DFT results

PBEsol predicts that scheelite-type O4VY (under uniaxial strain of -4.5% in the [001] direction) (remark: doubtful) has an electron effective mass m* of 3.11 m0.

PBEsol gives K2CdSnI6 (space group R3) (+2% biaxial strain in the (0001) plane, other dimensions held) an electron effective mass m* of 0.35 m0.

MS-PBEl predicts that BaSrLi2P2 (space group P-3m1) has an electron effective mass m* of 0.52 m0.

GLLB-SC gives Br4C4S3 (space group P-1, #2) (remark: doubtful) an electron effective mass m* of 2.00 m0.

PBEsol+D3(BJ) gives C14H12N2O4 (space group P-1) (at 1.5 GPa) (remark: doubtful: the cell's symmetry or starting geometry may have kept it from a lower structure) an electron effective mass m* of 2.46 m0.

mBJ predicts that monoclinic O2Zr (+4.5% shear deformation between [100] and [010]) has an electron effective mass m* of 2.09 m0.

r²SCAN predicts that Ag4Hf2SSe5 (space group Pm, #6) has an electron effective mass m* of 0.55 m0.

r²SCAN predicts that N5O2Ta2Y3 (space group I4/mmm, #139) has an electron effective mass m* of 0.17 m0.

mBJ predicts that CuGaO6Ti2 (space group R3, #146) (-3.6% biaxial strain parallel to (10-10)) (remark: doubtful) has an electron effective mass m* of 3.81 m0.

vdW-DF3-opt2 gives Cs2NaP (space group P63/mmc, #194) an electron effective mass m* of 0.15 m0.

r2SCAN+D3(BJ) predicts that C6H3F3 (space group C2/c, #15) has an electron effective mass m* of 3.12 m0.

PBEsol predicts that As2CdRb4 (space group R-3m, #166) (lattice fixed to that of K4CdAs2) has an electron effective mass m* of 0.24 m0.

revTPSS gives BGaO4Sn (space group Pnma, #62) an electron effective mass m* of 0.69 m0.

PBEsol gives MgAg2SnS4 (space group P-42m) an electron effective mass m* of 0.12 m0.

PBEsol gives C6H8Cl2N2Ni (space group P2/c, #13) an electron effective mass m* of 2.21 m0.

MGGAC predicts that CrNaSe2 (space group P-3m1, #164) (remark: doubtful) has an electron effective mass m* of 0.53 m0.

PBEsol predicts that Cd2GaLiS4 (space group I-4, #82) has an electron effective mass m* of 0.21 m0.

TASK predicts that BaCl5ILiY (space group P1, #1) has an electron effective mass m* of 2.39 m0.

N12-SX gives InRhF6 (space group R-3) an electron effective mass m* of 1.32 m0.

rVV10 predicts that C6H3Cl2NO2 (space group P21/m, #11) (at 2 GPa) (remark: doubtful: two programs disagree under rVV10) has an electron effective mass m* of 2.14 m0.

r²SCAN gives GaN (space group R3m, #160) (lattice fixed to that of AlN) an electron effective mass m* of 0.21 m0. Experimentally, unstrained GaN (phase not stated) has an electron mass of 0.2 m_e (weighted average over directions).

rMGGAC gives C44H34N2S6 (space group P-1, #2) (remark: doubtful: the gap is so narrow that the bands may be inverted) an electron effective mass m* of 0.30 m0.

GFN1-xTB (tight binding) predicts that GeSi7 (space group Cm) (-1.6% biaxial strain in the (010) plane) (remark: doubtful: the gap is so narrow that the bands may be inverted) has an electron effective mass m* of 0.34 m0.

HSE06 gives α-Ga2O3 an electron effective mass m* of 0.26 m0. In experiments on Ga2O3 (alpha (corundum, rhombohedral), R-3c), the electron mass is 0.316 m_e (film, along c, infrared ellipsometry).